First-principles data

Y2ScN3 [Immm] was studied in r2SCAN+SOC, where its mean atomic volume equals 13.6 A^3/atom. hafnium zirconium tantalum selenide (HfZrTa2Se8) [Cm, #8] was studied in r2SCAN+SOC, where its DOS near E_F (about ±0.4 eV) equals 0.393 states/eV per atom. In substituting for Sn in PdNi2Sn [P4/mmm] (12.5% In) was studied in HSE06, where its DOS near E_F (about ±0.4 eV) equals 0.521 states/eV per atom. Within r2SCAN, EuFCl [P4/nmm] is found to have a maximum local spin moment of 6.593 μB. Within PBEsol, a Sn5SSe4(100) slab [C2/m, #12] (12.1 Å thick film) (remark: doubtful: the cell, or its vacuum, may be too small for this result) is found to have a γ_surf of 0.29 J m-2. Within AK13, Cr_Al in aluminum nitride (AlN) [Fm-3m, #225] (1-in-27 replacement) is found to have a net spin magnetic moment per cell of 3 μB and a maximum local spin moment of 2.866 μB. Within r2SCAN, neutral V_In (next to 2 As and 2 Sb) in In2Ga3AsSb4 [Imm2, #44] (cell size N_atoms = 30) is found to have an average outward displacement of the defect's nearest neighbors of -0.341 Å and a maximum host-atom displacement Δr_max of 0.499 Å. a Ba2Bi2O2Te3(010) slab [C2/m, #12] (8.7 Å thick film) was studied in r2SCAN+D3(BJ), where its γ_surf equals 0.59 J m-2. Within rev-vdW-DF2, a (110)-oriented surface of MgW4Ir5 intermetallic [P4/mmm, #123] (3.9 Å thick film) is found to have an E_vac − E_F of 4.86 eV. Within PBEsol, the (100) surface of Y2Co2Zn [Immm] (6.1 Å film) is found to have a DOS near E_F (about ±0.2 eV) of 1.014 states/eV per atom. The (100) surface of In2GaTe2Se [I4mm] (4.2 Å film) was studied in HSE06 (remark: doubtful: it includes the strain energy of another functional's geometry), where its γ_surf equals 0.12 J m-2. Within r2SCAN, the (100) surface of Rb2CuTaS4 [Fddd] (6.9 Å film) is found to have a γ_surf of 1.06 J m-2. Neutral V_Ca in calcium nickel silicide (Ca3Ni4Si4) [I-43m, #217] (cell size N_atoms = 33) was studied in HSEsol, where its DOS near E_F (about ±0.4 eV) equals 0.411 states/eV per atom. Within PBEsol, SrCaAg2F8 [I422] is found to have a calculated band gap of 0.00 eV. Within PBEsol, Te_Ag in orthorhombic AgCNS (1-in-8 replacement) is found to have a calculated widest band gap in the vicinity of the Fermi level of 1.784 eV and a calculated energy separation between the highest filled and lowest empty states of 0.059 eV. When AgCNS (C2/c) is measured, the band gap is 3.4 eV (powder, nanostructure, diffuse reflectance). Within r2SCAN+SOC, As_Sn (8-fold site) in La2Rh4AgSn3 intermetallic [C222, #21] (1-in-9 replacement) (remark: doubtful: it includes the strain energy of another functional's geometry) is found to have an energy of substitution of -0.44 eV. In_Si in CdSnSiO5 [C2/c, #15] (1-in-4 replacement) was studied in HSE06, where its calculated widest band gap in the vicinity of the Fermi level equals 2.003 eV, its calculated energy separation between the highest filled and lowest empty states equals 1.246 eV, its net spin magnetic moment per cell equals 1 μB and its maximum local spin moment equals 0.408 μB. A (010)-oriented surface of barium gold phosphide (Ba8Au2P) [C2/m, #12] (9.9 Å thick film) was studied in HSE06, where its calculated band gap equals 0.00 eV. Within HISS, a (11-20)-oriented surface of palladium platinum nickel germanide (PdPt2NiGe2) [P3m1, #156] (8.0 Å thick film) is found to have an E_vac − E_F of 4.89 eV. Within PBEsol, B_P (next to 2 Sc and 4 Zr) in scandium zirconium phosphide (ScZrP2) [P4/mmm, #123] (1-in-16 replacement) is found to have an energy of substitution of 1.99 eV. Within r2SCAN, Al_Sn (site 1 of 2) in Mn2FeSn3 intermetallic [Cmmm, #65] (1-in-18 replacement) is found to have an energy of substitution of 0.11 eV. Within OFR2, neutral Sb_i in Bi4Sb2SeTe8 [P3m1, #156] (45 atoms per supercell, pure elements as reference) (remark: doubtful: it includes the strain energy of another functional's geometry) is found to have an E_f of 1.98 eV. A (110)-oriented surface of beryllium oxide (BeO) [F-43m, #216] (13.4 Å thick film) was studied in LAK (remark: doubtful: it includes the strain energy of another functional's geometry), where its γ_surf equals 1.60 J m-2. Within rVV10, an isolated sheet of Ti2PSe2 [R-3m, #166] (1 monolayer) is found to have an energy of cleavage of 0.49 J m-2.